Calculated properties

* AgMo<sub>2</sub>KC<sub>2</sub> in P-6m2, +1.5% uniaxial strain parallel to [0001]: RPBE average volume per atom 16 Å^3/atom
* Ge<sub>2</sub>Si<sub>3</sub>C<sub>3</sub>Sn<sub>2</sub> in R3m: MACE-MPA-0 (machine-learned potential) softest optical mode frequency at q = 0 (negative if unstable) 44.53 cm^-1
* V<sub>3</sub>FeHgO<sub>10</sub> in C2/m: PBE+U maximum spin magnetic moment on a single atom 3.680 μ_B
* Co<sub>2</sub>GeSi in P2<sub>1</sub>: r²SCAN (remark: without LO-TO splitting) highest-frequency Γ mode without LO–TO splitting 424 cm^-1
* titanium orthosilicate (TiSiO<sub>4</sub>) in Cmmm, +0.8% uniaxial strain parallel to [100]: MACE-MPA-0 (machine-learned potential) average volume per atom 9 Å^3/atom
* Zr<sub>3</sub>CN in R3c, +2% (10-10) biaxial strain: DFT-LDA near-Fermi-level density of states (DOS, window half-width ≈ 0.2 eV) 0.747 states/eV per atom, energy difference ΔE with respect to the unstrained lattice 12.13 meV/atom, mean biaxial stress (tension positive) 6.731 GPa
* LN-type zinc metatitanate, +0.5% uniaxial strain parallel to [1-100]: PET-OMAD-S (machine-learned potential) energy difference ΔE with respect to the unstrained lattice 0.156 meV/atom, axial stress under uniaxial loading (tensile positive) 1.020 GPa
* Pd<sub>2</sub>RhFe in Fm-3m, cell parameters taken from FeCoPd<sub>2</sub>: GGA-PBEsol magnetic moment per atom 0.9 μB/atom
* β-platinum dioxide in Pnnm: HSE06@PBE calculated minimum direct band gap 1.908 eV
* TeSe<sub>3</sub> in Fmmm: GGA-PBEsol (remark: doubtful: it relaxed to a cell whose proportions differ from the given one's by over 8%) near-Fermi-level density of states (DOS, window half-width ≈ 0.4 eV) 0.518 states/eV per atom, energy difference ΔE with respect to the Cmmm ordered configuration 14.81 meV/atom
* ZnHgSe<sub>2</sub> in P3m1: MACE-MPA-0+D3(BJ) (machine-learned potential) modulus of rigidity (Hill average) 14.62 GPa, Hill Young's modulus E<sub>H</sub> 40.15 GPa, C<sub>11</sub> 69.53 GPa, C<sub>12</sub> 44.19 GPa, C<sub>13</sub> 37.37 GPa, C<sub>33</sub> 102.7 GPa
* Mo<sub>2</sub>SSe<sub>3</sub> in Imm2, -1% (010) biaxial strain: PET-OMAD-S+D3(BJ) (machine-learned potential) average volume per atom 18 Å^3/atom
* ScCu2InO4 in P-3m1: GW (G₀W₀@PBE) calculated minimum direct band gap 2.021 eV
* wurtzite GaN in P63mc: r²SCAN C<sub>33</sub> 366.7 GPa, C<sub>44</sub> 101.4 GPa, Hill-averaged Poisson ratio 0.256, hardness (Vickers, empirical estimate) 17.34 GPa, longitudinal wave speed c<sub>L</sub> in a polycrystal 7.589 km s⁻¹, speed of sound (shear waves, polycrystal) 4.347 km s⁻¹; vs measured: C33 = 398 GPa (single crystal, 300 K), C44 = 105 GPa (wurtzite), Poisson's ratio = 0.23 (biaxial strain, survey of literature data, x-ray lattice strain), microindentation hardness = 10.2 GPa (wurtzite), longitudinal speed of sound = 7.799 km/s (single crystal, average of measured single-crystal elastic constants), transverse speed of sound = 4.444 km/s (single crystal, average of measured single-crystal elastic constants)
* tantalum pentoxide (Ta<sub>2</sub>O<sub>5</sub>) in Pmmn, +0.75% uniaxial strain parallel to [010]: GGA-PBE hole effective mass (harmonic mean over directions) 2.287 m_e, energy difference ΔE with respect to the unstrained lattice 0.522 meV/atom, axial stress under uniaxial loading (tensile positive) 1.728 GPa
* Al<sub>4</sub>P<sub>2</sub>AsSb in Pmm2, +1% uniaxial strain parallel to [100]: PET-MAD-S 1.6 (machine-learned potential) average volume per atom 23 Å^3/atom
* In<sub>6</sub>P<sub>5</sub>As in C222: PET-MAD-S 1.6 (machine-learned potential) average volume per atom 26 Å^3/atom
* MgS in P63mc, at 1.5 GPa: GGA-PBEsol average volume per atom 22 Å^3/atom; vs measured: MgS (Fm-3m) at ambient pressure: volume = 17.61 Å³/atom (diffraction)
* AlIn<sub>2</sub>Sc<sub>3</sub>N<sub>6</sub> in C2/m, +3% (001) biaxial strain: GGA-PBE maximum distance from In to its first-shell neighbors 2.415 Å, lattice strain Δd/d<sub>0</sub> of the (001) planes -1.431 %
* NaAgClBr in R3m: HSE06@PBE calculated minimum direct band gap 3.639 eV
* AuAgCd2 in Fm-3m: MACE-MPA-0 (machine-learned potential) average volume per atom 19 Å^3/atom; vs measured: volume = 18.35 Å³/atom (diffraction)
* B2 nickel monoaluminide, (001) plane strained biaxially by +1%, remaining dimensions unchanged: GGA-PBE (remark: without LO-TO splitting) highest-frequency Γ mode without LO–TO splitting 278 cm^-1
* Ti<sub>4</sub>Si<sub>3</sub>Ge in P2/m: GGA-PBEsol average volume per atom 15 Å^3/atom
* GaScCu<sub>2</sub>O<sub>4</sub> in P-3m1: GGA-PBE C<sub>33</sub> 391.4 GPa, C<sub>44</sub> 25.72 GPa, Hill-averaged Poisson ratio 0.340, longitudinal wave speed c<sub>L</sub> in a polycrystal 6.301 km s⁻¹, speed of sound (shear waves, polycrystal) 3.106 km s⁻¹, θ<sub>D</sub> from elastic constants 449.3 K
* PbSi<sub>3</sub>C<sub>2</sub>Ge<sub>2</sub> in P3m1, at 6 gigapascals: rVV10 near-Fermi-level density of states (DOS, window half-width ≈ 0.2 eV) 0.174 states/eV per atom
* CrKAs<sub>2</sub>S<sub>7</sub> in C2, +2.4% (001) biaxial strain: mBJ magnetic moment per atom 0.3 μB/atom
* antimony telluride (Sb<sub>2</sub>Te<sub>3</sub>), free-standing 2D crystal: PBE+D3(BJ) E<sub>vac</sub> − E<sub>VBM</sub> 4.9 eV
* Zn<sub>7</sub>MgO<sub>8</sub> in P3m1: rigid-ion Morse (force field) average volume per atom 12 Å^3/atom
* SnInAgAu<sub>2</sub> in P-6m2: MACE-MPA-0 (machine-learned potential) softest optical mode frequency at q = 0 (negative if unstable) 28.23 cm^-1
* Ga<sub>3</sub>In<sub>2</sub>Sb<sub>5</sub> in Imm2, -3.6% uniaxial strain parallel to [100]: PET-MAD-S 1.6 (machine-learned potential) average volume per atom 31 Å^3/atom
* Zr<sub>3</sub>C<sub>2</sub> in P6<sub>3</sub>/mmc: GGA-PBEsol heat of formation -0.8 eV atom⁻¹
* lutetium niobate (LuNbO<sub>4</sub>) in P-4m2: GGA-PBE (remark: doubtful) CBM effective mass 0.64 m_e